{"formula": "orthorhombic Rb2AgSbTe4", "sg": "#70", "xc": "r2SCAN+rVV10", "average volume per atom [Å³/atom]": 37}
{"formula": "TiTaS", "sg": "Pmmn", "xc": "r²SCAN", "average volume per atom [Å³/atom]": 16}
{"formula": "Ga2S3", "sg": "I4cm", "xc": "r²SCAN", "average volume per atom [Å³/atom]": 24, "expt.": "Ga2S3 (Cc): volume = 21.34 Å³/atom (294 K, diffraction)"}
{"formula": "orthorhombic Nb2B2As", "sg": "#59", "xc": "r²SCAN", "average volume per atom [Å³/atom]": 13}
{"formula": "orthorhombic Cs2(NH2)I", "sg": "#52", "xc": "HSE", "average volume per atom [Å³/atom]": 33}
{"formula": "orthorhombic Mg8WO4(SO4)7", "sg": "#35", "xc": "r2SCAN0", "average volume per atom [Å³/atom]": 11}
{"formula": "trigonal TlZr4Te5", "sg": "#156", "xc": "r2SCAN+rVV10", "average volume per atom [Å³/atom]": 26}
{"formula": "hexagonal Hf3Ta2Si3", "sg": "#193", "xc": "r²SCAN", "average volume per atom [Å³/atom]": 17}
{"formula": "rock-salt HfN", "sg": "Fm-3m", "xc": "r²SCAN", "average volume per atom [Å³/atom]": 12, "expt.": "volume = 11.53 Å³/atom (diffraction)"}
{"formula": "cubic Li8Co7IrC32O32", "sg": "#215", "xc": "r²SCAN", "average volume per atom [Å³/atom]": 17}
{"formula": "monoclinic GeSi11As", "sg": "#8", "xc": "HSE", "average volume per atom [Å³/atom]": 21}
{"formula": "BaB4C2N2", "sg": "Cmce", "xc": "r²SCAN", "average volume per atom [Å³/atom]": 14}
{"formula": "orthorhombic AlP", "sg": "#61", "xc": "r2SCAN+rVV10", "average volume per atom [Å³/atom]": 21}
{"formula": "monoclinic ZnInGaON2", "sg": "#9", "xc": "r²SCAN", "average volume per atom [Å³/atom]": 13}
{"formula": "delta-Pd2Al3", "sg": "P-3m1", "xc": "MS2", "average volume per atom [Å³/atom]": 16}
{"formula": "tetragonal TaPd12Tl3", "sg": "#123", "xc": "r²SCAN", "average volume per atom [Å³/atom]": 16}
{"formula": "orthorhombic CdTe", "sg": "#58", "xc": "r2SCAN+rVV10", "average volume per atom [Å³/atom]": 35, "expt.": "CdTe (F-43m): volume = 34.01 Å³/atom (diffraction)"}
{"formula": "triclinic Na16B8O21", "sg": "#1", "xc": "HSE", "average volume per atom [Å³/atom]": 11}
{"formula": "VBO4", "sg": "I41/amd", "xc": "r²SCAN", "average volume per atom [Å³/atom]": 8}
{"formula": "triclinic Ba4Zr15N20", "sg": "#2", "xc": "r²SCAN", "average volume per atom [Å³/atom]": 14}
{"formula": "SrRhGa4", "sg": "Pmma", "xc": "r²SCAN", "average volume per atom [Å³/atom]": 19}
{"formula": "monoclinic HfNbO4", "sg": "#12", "xc": "r²SCAN", "average volume per atom [Å³/atom]": 12}
{"formula": "HgWO4", "sg": "P21/c", "xc": "r2SCAN+rVV10", "average volume per atom [Å³/atom]": 14, "expt.": "HgWO4 (C2/c): volume = 13.47 Å³/atom (295 K, diffraction)"}
{"formula": "Gd8Bi2O15", "sg": "P-3m1", "xc": "r²SCAN", "average volume per atom [Å³/atom]": 14}